crystal & symmetry & case & functional & remark & result & measured \\
\hline
orthorhombic LaScO$_{3}$ & - & - & DFT (LDA) & - & calculated lowest direct band-gap energy E$_{dir}$ 4.013 eV & band gap 6.0 eV (onset of optical conductivity) \\
lutetium gallium aluminum selenide LuGa$_{2}$AlSe$_{6}$ & R3, rhombohedral & - & MS2 & - & CBM effective mass 0.12 m₀ & - \\
alpha-cristobalite SiO$_{2}$ & - & - & non-SCC DFTB (tight binding) & - & energy difference ΔE with respect to the P63/mmc phase -26.92 meV per atom & - \\
ordered Ta$_{0.5}$Nb$_{0.5}$N & P3m1, trigonal & +2% axial strain in the [11-20] direction & AM05 & - & density of states within about 0.4 eV of the Fermi energy 0.199 states/eV per atom & - \\
yttrium iodide YI$_{3}$ & - & freestanding sheet & hybrid DFT (HSE06) & - & calculated band gap 4.17 eV & - \\
strontium aluminum lead oxide SrAl$_{2}$PbO$_{6}$ & P4/mmm, tetragonal & under 8 GPa & DFT (PBEsol) & - & average volume per atom 10.3 A^3/atom & - \\
VMo2S3Se3 & P3m1 & - & DFT (LDA) & doubtful: it includes the strain energy of another functional's geometry & formation energy -0.90 eV atom⁻¹ & - \\
Al3As3N8 & Pm & - & DFT (PBEsol) & - & average of the 4 shortest interatomic distances from the As site 1.833 Å & - \\
strontium cobalt zirconium oxide SrCo$_{2}$ZrO$_{6}$ & P4/mmm, tetragonal & under 9 GPa & optB88-vdW & - & calculated band gap 0.00 eV & - \\
mercury oxide HgO & Imm2, orthorhombic & - & PBE+D4 & - & average volume per atom 17.7 A^3/atom & volume 16.13 Å³/atom (diffraction) \\
WMoS4 & P-6m2 & +2% uniaxial strain along [11-20] & rev-vdW-DF2 & - & average strain perpendicular to the loading direction -0.403 % & - \\
calcium lanthanum hafnium oxide CaLa$_{2}$HfO$_{6}$ & P2$_{1}$/c, monoclinic & - & MACE-MPA-0 (machine-learned potential) & - & bulk elastic modulus 131 GPa & - \\
In$_{3}$PAsSb & Imm2, orthorhombic & - & DFT (PBE) & - & cell parameter a 4.425 Å; unit-cell edge length b 4.425 Å; unit-cell edge length c 18.66 Å; ρ$_{calc}$ 5.203 g/cm^3; average nearest-neighbor distance ⟨d$_{NN}$⟩ 2.675 Å; shortest As–neighbor distance in the first coordination shell 2.682 Å & - \\
Ag5CuSn2 & Pmm2 & - & PET-OMat-S (machine-learned potential) & - & formation energy 0.01 eV atom⁻¹ & - \\
YSc4InN6 & C2/m & +0.8% biaxial strain in the (001) plane & DFT (r2SCAN) & - & longest center-to-vertex distance in the Y coordination polyhedron 2.387 Å; strain component in the direction normal to (001) -0.370 % & - \\
Li$_{2}$MnO$_{2}$F & Cc, monoclinic & -2% isotropic strain within the (001) plane & CHGNet 0.3.0 (machine-learned potential) & - & strain-induced change in total energy 3.129 meV per atom; mean in-plane stress σ$_{∥}$ (positive = tensile) -2.830 GPa & - \\